First-principles data

tetragonal O$_6$Pb$_2$RuSb (P4/mmm, no. 123), pressure: 4 GPa by MACE-MPA-0 (machine-learned potential) → cell volume per atom 13.2 Å³/atom
trigonal C$_2$HfSi (P3m1, no. 156) by PET-OMat-S (machine-learned potential) → cell volume per atom 13.3 Å³/atom
trigonal Ag$_2$Li (P-3m1, no. 164) by WC → D(E) averaged from about 0.2 eV below to about 0.2 eV above E$_F$ 0.277 states/eV per atom, ⟨v$_F$⟩ 11.25 10⁵ m/s
rhombohedral arsenic(III) iodide (AsI$_3$) (R-3, no. 148), +0.8% axial strain in the [1-100] direction by r²SCAN+D3(BJ) → average electron effective mass 0.72 m_e
ZrTi3Si4 (P21/m), +2.25% uniaxial strain along [010] by PBE → computed band gap E$_g$ 0.00 eV
cubic vanadium mononitride by PBEsol → cell volume per atom 8.4 Å³/atom [experiment: volume = 8.77 Å³/atom (diffraction)]
CuInSnO4 (Pmc21) by r2SCAN → a 3.188 Å, lattice parameter b 9.771 Å, lattice parameter c 5.395 Å, density 7.134 g/cm³, mean NN distance 2.106 Å, shortest bond length from Cu to its first coordination sphere 2.183 Å
Bi$_2$SeTe$_2$, nanosheet, ε$_{biax}$ = +3% in plane by PBE+D3(BJ) (remark: doubtful) → conduction band minimum below the vacuum level 5.26 eV
cubic CsInMoS$_4$ (F-43m, no. 216), at the lattice parameters of CsLiMoS$_4$ by SCAN → computed band gap E$_g$ 0.00 eV
HfSi (Pm-3m) by r2SCAN (remark: doubtful) → ⟨v$_F$⟩ 3.240 10⁵ m/s
WMoS2Se2 (Pm), +4.5% uniaxial strain along [100], other dimensions held by SevenNet-l3i5+D3(BJ) (machine-learned potential) → E(ε) − E(0) 18.47 meV/atom, stress along the uniaxial loading direction (positive for tension) 6.984 GPa
cubic Co$_7$Ge$_6$Zr$_4$ (Im-3m, no. 229) by PBE → a 7.879 Å, density 8.238 g/cm³, mean NN distance 2.520 Å, shortest bond length from Zr to its first coordination sphere 2.786 Å, maximum first-shell bond length around zirconium 2.838 Å